Simulation summary

At the r2SCAN-D4//ωB97X-D3(BJ) level, the gas-phase dissociative ionization e⁻ + Ga(acac)3 → Ga(acac)2 + acac⁺ (rearranged) + 2 e⁻ (acac: acetylacetonato) (remark: not checked against measurements) shows a reaction threshold energy from thermochemistry at 0 K of 12.45 eV. At the r2SCAN+rVV10 level, a surface O atom (bonded to 3 Al, and to Hf of the adsorbate; level with the adsorbate-free surface's top heavy atom) beside the adsorbed product of the step HfCl3* → HfCl2* + Cl* (earlier: HfCl4 dissociates at its bond to Cl) on clean α-Al2O3(0001) surface (coverage 0.73 per nm²) (remark: the product may have lower forms) shows a shortest O–Al bond of 1.85 angstrom, a length of the longest oxygen–aluminum bond of 2.11 angstrom and a bond length between surface O and adsorbate Hf of 2.14 angstrom. At the DD-RSH-CAM level, Si on the Hf site in t-hafnium oxide (remark: this charge state isn't settled) shows a minimum Si–O interatomic distance in charge state +4 of 1.67 angstrom, a Δr(Si) from the lattice site, q = +4 of 0.11 angstrom, a minimum Si–O interatomic distance in charge state 0 of 1.66 angstrom, a Δr(Si) from the lattice site, q = 0 of 0.00 angstrom, a minimum Si–O interatomic distance in charge state -2 of 1.64 angstrom and a Δr(Si) from the lattice site, q = -2 of 0.12 angstrom. According to PBE0-D3(BJ)/SMD//B3LYP-D4, the H2O2 + SiH3(GeH3) reaction yielding H2O + SiH3(OGeH3) in water (undissociated molecules at 1 mol/L in pure water, no explicit solvent) (remark: checked against only a few measurements) has a Gibbs free energy change for the reaction at 25 °C of -405.8 kJ/mol. At the RPBE on r2SCAN geometries level, the Ir vacancy at the coherent twin boundary on (111) in Ir (iridium) (Fm-3m) (remark: not checked against measurements) shows a segregation energy at the site closest to the fault plane (negative = bound) of -0.224 eV. According to DFT-LDA, perovskite BaZrO3 ((111) film at 0% biaxial strain, space group C2/c, pseudocubic axes a ≤ b ≤ c) (remark: the same calculation in PBEsol on the r2SCAN+rVV10 structure missed its lab check; its symmetry isn't settled) has a clamped-ion permittivity ε∞,a of 4.91, a clamped-ion permittivity along the b axis of 4.91 and a high-frequency dielectric constant along c of 4.97. According to scalar-relativistic r2SCAN, an isolated system of one neutral bromine atom and one neutral yttrium atom (lowest electronic state found, spin-unrestricted) has an excess of α over β electrons at an interatomic distance of 1.3 Å of 4, an excess of α over β electrons at an interatomic distance of 1.4 Å of 2, an excess of α over β electrons at an interatomic distance of 1.5 Å of 0.00, an excess of α over β electrons at an interatomic distance of 1.6 Å of 0.00, an excess of α over β electrons at an interatomic distance of 1.8 Å of 0.00 and an excess of α over β electrons at an interatomic distance of 2 Å of 0.00. According to PBEsol on rescaled r2SCAN geometries, a free-standing 1.86 nm thick (111) film of Cu (copper) (Fm-3m) (9 atomic layers, with 9 N atoms/nm² adsorbed in an ordered layer on the top face) (remark: not checked against measurements) has a nitrogen adsorption energy ΔE_ads per adatom (referenced to ½ N2, negative if favorable, without zero-point correction) of 1.76 eV. At the RPBE//rev-vdW-DF2 level, the reaction Ni(EtCp)* + H* → Ni* + EtCpH* on Ni-terminated δ-Ni2Si(100) (axes b < a < c) (EtCpH: 1-ethylcyclopentadiene) (remark: this method puts whole depositions too far uphill) shows an energy change of the surface reaction, each species adsorbed on its own of -0.01 eV. At the ωB97M-V//r2SCAN+rVV10 with a CCSD(T) cluster correction level, the reaction Cl* + Si2H6 → H* + SiH2(SiH3)Cl on Si0.5Ge0.5(100)-(2×1):Cl (1 Cl per dimer atom) (1.22 nm² cell) (remark: r2SCAN+rVV10 missed its lab check on barriers; a lower path may exist; one random arrangement of the alloy) shows a transition-state energy referenced to the reactants at infinite separation of 1.28 eV. At the ωB97M-V//ωB97X-D3(BJ) level, gas-phase elimination of an atomic chlorine anion from SrCl2⁻ to leave SrCl (remark: not checked against measurements) shows a dissociation energy at 0 K of 2.34 eV. According to CCSD(T)//ωB97X-D3(BJ), the RhF5 + HF abstraction channel of the gas-phase H + RhF6 reaction (remark: the same calculation in ωB97M-V missed its lab check on transition metals' reaction enthalpies) has an enthalpy change of the reaction at 298 K of -399.4 kJ/mol. At the r2SCAN meta-GGA level, Heusler Pd2ZrAl (Fm-3m) (remark: the lattice has imaginary phonons at 295 K in one or more functionals) shows an a-axis length of 6.423 angstrom. Measurements on it find a = 6.394 Å (polycrystal, powder X-ray diffraction). At the HSE06 on r2SCAN+rVV10 geometries level, the 180° domain wall on the (10-10) plane in wurtzite Zn0.917Ca0.083O (the zigzag inversion boundary IDB*, one random arrangement of 216 sites) (remark: not checked against measurements) shows a domain wall formation energy (DWE) of 115 mJ/m² and an average domain wall migration barrier per unit area for a one-step advance of a flat wall of 225 mJ/m². At the LAK on r2SCAN geometries level, an O atom (bonded to 3 In; 3.60 Å from the defect) at interstitial H (charge -1; as a hydroxyl; nearest metals In at 2.6 Å, In at 2.8 Å, In at 2.9 Å, Ga at 3.0 Å and In at 3.1 Å) in a-In–Ga–Zn–O with cation ratio In:Ga:Zn = 2:2:1 (remark: such values missed their lab check; a learned potential made the glass; the structure isn't a minimum in HSE06; metals trap two of the electrons, and in HSE06 such forms are almost never as stable as charge +1; includes a lasting rearrangement of the glass) shows a ¹⁷O quadrupolar coupling constant C_Q of 4.56 MHz. At the DFT (PBEsol) level, the Co_Al substitution at the CSL Σ5 (310)[001] symmetric tilt boundary in θ CuAl2 (one solute atom per 0.91 nm²) (remark: not checked against measurements) shows an E_seg,min (from a substitutional site in bulk CuAl2, negative if bound) of -1.08 eV.